Computed values

CaMgSF2 (P4mm) | r2SCAN meta-GGA | E_f: -3.22 eV per atom
LiInS2 (P-4m2) | PET-MAD-S 1.6+D3(BJ) (machine-learned potential) | lowest optical-branch frequency at the BZ center (negative for an imaginary mode): 96.13 1/cm
CuAu-I ordered InGaAs2, uniaxial ε_[001] = +3%, ε_⊥ = 0 | SCAN+rVV10 | ΔE vs. the undeformed cell: 6.695 meV per atom | uniaxial stress (+ tensile, − compressive): 2.755 GPa
MnRh2Ga (Fm-3m), -0.75% [001] uniaxial strain | GGA-PBEsol | lowest optical-branch frequency at the BZ center (negative for an imaginary mode): 188.9 1/cm
CdHgMn2Te4 (P3m1), using the CdHgZn2Te4 cell parameters | SCAN | net spin moment: 1.25 Bohr magnetons per atom
Pt5GaP (P4/mmm), -4.5% uniaxial strain along [110], other dimensions held | rMS-RPBEl | N(E) within ~0.2 eV of E_F: 0.184 states/eV per atom | ΔE vs. the undeformed cell: 46.89 meV per atom | uniaxial stress (+ tensile, − compressive): -24.15 GPa
BaCaAsF (P4/nmm) | HSE06 hybrid DFT | lowest optical-branch frequency at the BZ center (negative for an imaginary mode): 35.55 1/cm
BaCu2AsP (I4mm) | DFT-LDA | N(E) within ~0.2 eV of E_F: 0.466 states/eV per atom
Cs3NaAu4 (Pm-3m) | PBEsol+D3 | E_f: 0.28 eV per atom
NaHgBiS4 (I-4) | DFT-LDA | m_e*: 0.27 m_e
TaV2C3 (P4/nmm), using the TaNb2C3 cell parameters | GGA-PBEsol | average nearest-neighbor distance: 2.107 Å | average V-site bond length (6 nearest neighbors): 2.198 Å
Y2CrN (R-3m) | HSE12s | volume: 21.0 Å3/atom
Sn4SSe2Te (C2/m) | r2SCAN meta-GGA (remark: without LO-TO splitting) | maximum zone-center phonon frequency (no LO-TO splitting): 166 1/cm
TiSSe (Pmn21) | r²SCAN+rVV10 | N(E) within ~0.4 eV of E_F: 0.267 states/eV per atom
ZrW2O8 (C2/m) | HSE06 hybrid DFT | calculated band gap: 4.86 eV [expt.: ZrW2O8 (P213): band gap 4.0 eV]
CdScSe2 (R-3m) | HISS | calculated band gap: 0.00 eV
Hf2Ti4C3N (C2) | r²SCAN+SOC | volume: 12.9 Å3/atom
zinc-blende InP, under +1.8% shear between [001] and [110] | MACE-MPA-0 (machine-learned potential) (remark: without LO-TO splitting) | maximum zone-center phonon frequency (no LO-TO splitting): 284 1/cm [expt.: unstrained InP (zinc blende (B3), F-43m): highest zone-centre phonon 306.9 cm⁻¹ (confocal micro-Raman)]
L12 Cu3Al (Pm-3m) | GGA-PBEsol | N(E) within ~0.2 eV of E_F: 0.297 states/eV per atom | average v_F: 10.56 10⁵ m/s | arithmetic mean of the Voigt and Reuss shear moduli: 54.80 GPa | isotropic Young's modulus in the Voigt–Reuss–Hill (VRH) scheme: 147.1 GPa | c11: 184.9 GPa | c12: 140.0 GPa [expt.: Cu3Al (bcc, Im-3m): Young's modulus 81.4 GPa (polycrystal, 873 K)]
NdInO (P4/nmm) | r2SCAN meta-GGA | N(E) within ~0.4 eV of E_F: 1.215 states/eV per atom | spin polarisation near the Fermi level: 70.99 % | max. atomic spin moment m_s: 3.063 μB
antiperovskite Gd3AlC, biaxially strained by -3.6% in the (001) plane, cell otherwise fixed | GGA-PBEsol | N(E) within ~0.2 eV of E_F: 0.518 states/eV per atom | spin polarisation near the Fermi level: -15.57 % | max. atomic spin moment m_s: 6.929 μB | ΔE vs. the undeformed cell: 38.10 meV per atom | average in-plane normal stress (+ tensile, − compressive): -7.892 GPa
defect chalcopyrite ZnGa2Se4 (I-4) | r2SCAN meta-GGA (remark: without LO-TO splitting) | maximum zone-center phonon frequency (no LO-TO splitting): 254 1/cm [expt.: highest zone-centre phonon 259 cm⁻¹ (room-temperature Raman)]
ZrV4W (F-43m) | PET-MAD-S 1.6 (machine-learned potential) (remark: without LO-TO splitting) | maximum zone-center phonon frequency (no LO-TO splitting): 272 1/cm
B4As3P (Cm) | r2SCAN meta-GGA | arithmetic mean of the Voigt and Reuss shear moduli: 146.5 GPa | isotropic Young's modulus in the Voigt–Reuss–Hill (VRH) scheme: 331.1 GPa | largest normal-mode wavenumber at the simulation cell's Brillouin-zone center: 748.5 1/cm | ΔE_mix vs. P63mc BP and P63mc BAs: 13.22 meV per atom | Voigt-Reuss-Hill Poisson ratio ν_VRH: 0.130 | H_V (empirical estimate): 22.12 GPa